VReSe₂S₂, two-dimensional crystal, uniaxial strain of +1% in the sheet plane, transverse to the shortest primitive vector by DFT (PBE) → strain energy per atom 0.916 meV atom⁻¹, uniaxial stress as force per unit width (positive for tension) 1.062 N/m
TlAuSnF6 (P3m1) by DFT (PBE) (remark: without LO-TO splitting) → ω_max(Γ) 525 cm-1
SnSi₂ (C2/m, no. 12) by PBEsol+SOC (remark: doubtful: the gap is so narrow that the bands may be crossed or inverted) → calculated VBM–CBM gap 0.13 eV
SiGe (Pmma, no. 51), biaxially strained by -2% in the (100) plane by HSEsol → calculated Eg^dir 0.712 eV
Cd₂SSe (R3̄m, no. 166), ε_biax = +1.6% in the (0001) plane, all other strains zero by DFT (PBE) → mean nearest-neighbour distance 2.825 Å, d_min(Se–first shell) 2.878 Å, longest Se–neighbour distance in the first coordination sphere 2.878 Å
D022 titanium trialuminide, biaxially strained by -3% in the (001) plane by DFT-LDA → calculated VBM–CBM gap 0.00 eV [experiment: unstrained TiAl3 (phase not stated): band gap = 0 eV (metallic, no gap)]
FeCoPdCu (Pmmm, no. 47), biaxially strained by +1.5% in the (001) plane by DFT (PBEsol) → a 3.535 Å, b 3.694 Å, lattice parameter c 3.750 Å, density ρ 9.655 g/cm³, mean nearest-neighbour distance 2.556 Å, d_min(Pd–first shell) 2.556 Å
barium (Im3̄m, no. 229) by optB86b-vdW → atomic volume 58.4 Å^3/atom [experiment: volume = 63.44 Å³/atom (300 K, diffraction)]
NbWTi₂O₈ (Pm, no. 6), biaxially strained by +1.2% in the (100) plane by DFT (PBEsol) → atomic volume 11.0 Å^3/atom
MnNi₂ (P3̄m1, no. 164) by MEAM (force field) → G_VRH 69.52 GPa, Young's modulus E in the Hill approximation 182.9 GPa, elastic stiffness coefficient c11 284.8 GPa, elastic stiffness coefficient c12 123.6 GPa, elastic stiffness coefficient c13 101.9 GPa, elastic stiffness coefficient c33 265.1 GPa
Pb₃HfZr₂O₉ (P3m1, no. 156) by DFT (PBEsol) → atomic volume 14.4 Å^3/atom
NiPtS₂ (P3̄m1, no. 164) by DFT (PBEsol) → a 3.556 Å, lattice parameter c 5.280 Å, density ρ 9.129 g/cm³, mean nearest-neighbour distance 2.417 Å
WNb₂CrN₄ (P3̄m1, no. 164) by DFT (PBE) (remark: not the ground state) → density ρ 9.754 g/cm³, mean nearest-neighbour distance 2.165 Å, a 2.899 Å, lattice parameter c 11.17 Å, average nearest-neighbor distance at the 6-coordinate Nb site 2.209 Å
Os₄Li₃Si₃ (C2/m, no. 12) by DFT-LDA → atomic volume 11.9 Å^3/atom
MgCd₃S₂Se₂ (Amm2, no. 38), biaxially strained by -1.2% in the (010) plane by revPBE+D3(BJ) → conduction-band effective mass 0.14 m_e
rock-salt SiC (Fm-3m) by non-SCC DFTB (tight binding) → B0 467 GPa [experiment: SiC (3C, F-43m): bulk modulus = 227 GPa (Raman)]